HgPo (Fm-3m) / the relaxation of a second structure type (r2SCAN) / DFT energy gap shift ΔE_g on adopting the sphalerite (B3) structure: 0.00 eV / volume change on transformation to the zinc-blende structure: 27.3 %
K2Sr3Br8 (C2/m) / r2SCAN+rVV10 / total magnetic moment per atom: 0.00 μB/atom
V2Si2O7 (P-1) / r2SCAN+DMFT on the frontier bands at 600 K, paramagnetic / long-lived local moment from DMFT on the frontier bands: 2 Bohr magnetons
BaB4O7 (Pnma) / r²SCAN / formation energy from the elements: -2.81 eV atom⁻¹
lithium zinc germanate (Pc) / r²SCAN / shear modulus μ: 45 GPa / elastic modulus (E): 117 GPa
Sc4Cr2O9 (P-3c1) / r2SCAN+U / cell volume per atom: 11.0 A^3/atom
Mg2ZnTe3 (Cmc2_1) / G0W0 with the Wannier-Mott model (from r2SCAN) (remark: with the binding by the Wannier-Mott model) / calculated optical energy gap from BSE on top of G0W0: 3.58 eV / lowest direct excitonic transition energy from G₀W₀ and the Bethe–Salpeter equation: 3.58 eV
Ba3PdSb2 (Pnma) / r²SCAN / cell volume per atom: 36.7 A^3/atom
Zr2S3(001) (C2/m) / PBEsol / γ_surf: 0.74 J m⁻²
NbP (I41md) / r²SCAN / D_calc: 6.44 g cm⁻³ / cohesive energy per atom: 6.02 eV atom⁻¹ / density of states at the Fermi level: 0.054 per eV per atom [measured: density = 6.5 g/cm³ (tetragonal, 298 K)]
Na2HgGeSe4 (I-42m) / AFQMC on cohesion (with the RPA's size correction) / AFQMC cohesive energy: 2.87 eV atom⁻¹ / correlation fraction of the cohesive energy (E_coh^corr/E_coh): 46 %
Ca3In(BO3)3 (R-3) / r²SCAN / calculated VBM–CBM gap: 4.19 eV
paraelectric hexagonal yttrium manganite (P6_3/mmc) / r²SCAN (remark: the magnetic order is undecided) / maximum atomic magnetic moment μ_max: 3.14 Bohr magnetons / magnetisation μ_0M: 0.00 T [measured: YMnO3 (hexagonal, P63cm): ordered moment = 2.9 μB (for Mn, 30 K, neutron powder diffraction), saturation moment per atom = 0.04 μB (in a saturating field, average per Mn over oxygen-deficient strained film on Al2O3 with coexisting ferromagnetic and antiferromagnetic regions, SQUID magnetometry)]
Li5NbO5 (C2/m) / r²SCAN / ion-clamped dielectric constant (r²SCAN): 3.60
Bi2CuFeO6 (R3) / r2SCAN+U / calculated E_g^dir: 0.79 eV
MgNiAs2O6 (P1) / r2SCAN+U / shear modulus μ: 49 GPa / elastic modulus (E): 126 GPa